kagome-staircase Ni3V2O8 was studied in revPBE+D3 (remark: D3 may have made this false), where its elastic constant C33 equals 223 GPa, its elastic constant C44 equals 58.8 GPa and its elastic constant C66 equals 61.7 GPa. AlSb was studied in r²SCAN, where its elastic constant C33 equals 86.2 GPa, its elastic constant C44 equals 41.3 GPa and its elastic constant C66 equals 41.3 GPa. Experimentally, it has a C44 of 41.55 GPa (sphalerite, 300 K, ultrasonic wave propagation). Within B3LYP, spinel MnFe2O4 [Fd-3m] is found to have an elastic constant C33 of 224 GPa, an elastic constant C44 of 88.7 GPa and an elastic constant C66 of 88.7 GPa. CeRhAs [Pnma, orthorhombic] was studied in revPBE, where its elastic constant C33 equals 189 GPa, its elastic constant C44 equals 26.6 GPa and its elastic constant C66 equals 33.8 GPa. tetragonal CsPb2Br5 was studied in r2SCANh, where its elastic constant C33 equals 15.2 GPa, its elastic constant C44 equals 8.6 GPa and its elastic constant C66 equals 15.6 GPa. LiGdF4 [I4_1/a, tetragonal] was studied in GGA-PBE, where its elastic constant C33 equals 140 GPa, its elastic constant C44 equals 34.5 GPa and its elastic constant C66 equals 24.6 GPa. Within PBE0, NaMnF3 [Pnma] is found to have an elastic constant C33 of 95.6 GPa, an elastic constant C44 of 23.1 GPa and an elastic constant C66 of 27.2 GPa. buetschliite (K2Ca(CO3)2) was studied in DFT-LDA, where its elastic constant C33 equals 62.8 GPa, its elastic constant C44 equals 13.3 GPa and its elastic constant C66 equals 47.1 GPa. Within HSEsol, B1 BaO is found to have an elastic constant C33 of 142 GPa, an elastic constant C44 of 36.4 GPa and an elastic constant C66 of 36.4 GPa. As measured, BaO (Fm-3m) has a C44 of 34 GPa (single crystal, single-crystal ultrasonics). Within RPBE, α-Sr3(PO4)2 [R-3m, rhombohedral] is found to have an elastic constant C33 of 123 GPa, an elastic constant C44 of 22.6 GPa and an elastic constant C66 of 27.0 GPa. Within vdW-DF3-opt2, Li2O [Fm-3m, cubic] is found to have an elastic constant C33 of 210 GPa, an elastic constant C44 of 61.0 GPa and an elastic constant C66 of 61.0 GPa. Experiment gives it a C44 of 59 GPa (300 K, inelastic neutron scattering). alpha-AlO(OH) was studied in r2SCAN+rVV10, where its elastic constant C33 equals 267 GPa, its elastic constant C44 equals 100 GPa and its elastic constant C66 equals 134 GPa. Within B3LYP, YAG (Y3Al5O12) [Ia-3d] is found to have an elastic constant C33 of 321 GPa, an elastic constant C44 of 114 GPa and an elastic constant C66 of 114 GPa. In experiments on Y3Al5O12 (Ia-3d), the C44 is 115 GPa (cubic). alpha-ZrW2O8 was studied in PBE+D3 (remark: D3 may have made this false), where its elastic constant C33 equals 140 GPa, its elastic constant C44 equals 25.8 GPa and its elastic constant C66 equals 25.8 GPa. In experiments on it, the C44 is 26.2 GPa (alpha, cubic, single crystal, 300 K, pulse-echo ultrasound). Within revPBE+D3, antifluorite Be2B [Fm-3m, cubic] is found to have an elastic constant C33 of 286 GPa, an elastic constant C44 of 148 GPa and an elastic constant C66 of 148 GPa. Within r2SCAN+D3, huntite-type GdFe3(BO3)4 is found to have an elastic constant C33 of 214 GPa, an elastic constant C44 of 48.6 GPa and an elastic constant C66 of 71.3 GPa.